When Ti2Co in I4/mmm is calculated with HISS, the total magnetic moment per atom is 0.15 Bohr magnetons per atom.

We ran PBEsol+SOC on CoInO4 in No. 14 and found that its total magnetic moment per atom is 0.33 Bohr magnetons per atom.

When B2 CoFe in No. 221 (-3% biaxial strain in the (111) plane) is calculated with mTASK, the total magnetic moment per atom is 2.46 Bohr magnetons per atom. Experimentally, unstrained CoFe (Pm-3m) has a saturation moment per atom of 2.5 μB (0 K).

When MnAu5 in No. 189 is calculated with r2SCAN+rVV10, the total magnetic moment per atom is 0.75 Bohr magnetons per atom.

When Co3CuAl2 in No. 99 is calculated with GGA-PBEsol, the total magnetic moment per atom is 0.41 Bohr magnetons per atom.

When CoPd5 in No. 189 (+2.25% biaxial strain in the (10-10) plane) is calculated with r²SCAN (remark: doubtful: the cell isn't fully relaxed), the total magnetic moment per atom is 0.64 Bohr magnetons per atom.

When Na2Rh in No. 225 (at 4 GPa) is calculated with TASK (remark: doubtful: the run may have ended in a false, metastable or unconverged electronic or spin state), the total magnetic moment per atom is 0.10 Bohr magnetons per atom.

When V2SnPtS8 in No. 156 is calculated with LDA, the total magnetic moment per atom is 0.17 Bohr magnetons per atom.

We ran r²SCAN on Rh3CoGa2 in P-3m1 and found that its total magnetic moment per atom is 0.44 Bohr magnetons per atom.

We ran TM on cubic SrFeO3 (+3% uniaxial strain along [001]) and found that its total magnetic moment per atom is 0.70 Bohr magnetons per atom. In experiments on unstrained SrFeO3 (Pm-3m), the saturation moment per atom is 0.7 μB (in a saturating field, 4 K, pulsed-field magnetization along [111]).

We ran rVV10 on NiGa2S4 in No. 12 (-4.5% uniaxial strain along [010]) and found that its total magnetic moment per atom is 0.00 Bohr magnetons per atom.

We ran r2SCAN+rVV10 on PbInFeF6 in No. 156 and found that its total magnetic moment per atom is 0.56 Bohr magnetons per atom.

We ran WC on Ni5Si in No. 12 and found that its total magnetic moment per atom is 0.00 Bohr magnetons per atom.

We ran AM05 on Mn2GaSi in No. 123 and found that its total magnetic moment per atom is 0.98 Bohr magnetons per atom.

When CrIr3 in No. 221 is calculated with r²SCAN, the total magnetic moment per atom is 0.32 Bohr magnetons per atom.

When CaVZnF6 in No. 149 is calculated with r2SCAN+D3(BJ), the total magnetic moment per atom is 0.33 Bohr magnetons per atom.